Computed values

orthorhombic V6MoWMn8 [Fmmm, No. 69] by r2SCAN → mean atomic volume 12 Å^3/atom
triclinic InSe3 [P1, No. 1] by r2SCAN+D3(BJ) → mean atomic volume 29 Å^3/atom
orthorhombic WGe2 [Pnma, No. 62] by r2SCAN → mean atomic volume 16 Å^3/atom
LaScZnIn [P42/mmc] by TM → mean atomic volume 24 Å^3/atom
monoclinic InAl2P3 [Cc, No. 9] by GFN1-xTB (tight binding) → mean atomic volume 23 Å^3/atom
antifluorite Rb2O [Fm-3m, No. 225] by PBEsol → mean atomic volume 25 Å^3/atom [measured: volume 25.52 Å³/atom (diffraction)]
monoclinic AsSBr [P2_1/m, No. 11] by r2SCAN+D3(BJ)-ATM → mean atomic volume 26 Å^3/atom
tetragonal Sr4Ag [I4/m, No. 87] by PET-OMat-S (machine-learned potential) → mean atomic volume 45 Å^3/atom
monoclinic RbNaMgO2 [C2/c, No. 15] by r2SCAN → mean atomic volume 16 Å^3/atom
monoclinic Rb3RhCl2F4 [C2/m, No. 12] by SevenNet-0 (machine-learned potential) → mean atomic volume 26 Å^3/atom
tetragonal YNi2Cu4 [I4/mmm, No. 139] by PBEsol → mean atomic volume 13 Å^3/atom
monoclinic YLuSc2InN5 [C2, No. 5] by PBEsol → mean atomic volume 12 Å^3/atom
orthorhombic MnCo5Ni4 [Pmmm, No. 47] by SevenNet-0 (machine-learned potential) → mean atomic volume 11 Å^3/atom
monoclinic Ta4Nb3 [C2/m, No. 12] by PBEsol → mean atomic volume 18 Å^3/atom
Sr5AgO6 [C2/m] by r2SCAN+D4 → mean atomic volume 16 Å^3/atom
triclinic Mg4ZnCd3S8 [P1, No. 1] by HSE06 → mean atomic volume 23 Å^3/atom
monoclinic In2F3 [C2/m, No. 12] by r2SCAN → mean atomic volume 18 Å^3/atom
orthorhombic NbCoAl [Pnma, No. 62] by MACE-MPA-0 (machine-learned potential) → mean atomic volume 14 Å^3/atom
In3AlSb4 [P3m1] by r2SCAN → mean atomic volume 34 Å^3/atom
tetragonal La3W2N6 [I4/mmm, No. 139] by PET-OMAD-S (machine-learned potential) → mean atomic volume 15 Å^3/atom
tetragonal HfZr3VN5 [I4mm, No. 107] by MACE-MPA-0 (machine-learned potential) (remark: not the ground state) → mean atomic volume 12 Å^3/atom
AlIn4GaP4As2 [Cm] by r2SCAN → mean atomic volume 25 Å^3/atom
Ag2Al2STe3 [C2] by OFR2 → mean atomic volume 27 Å^3/atom
Ga4AlAs3Sb2 [Cm] by MACE-MPA-0+D3(BJ) (machine-learned potential) → mean atomic volume 25 Å^3/atom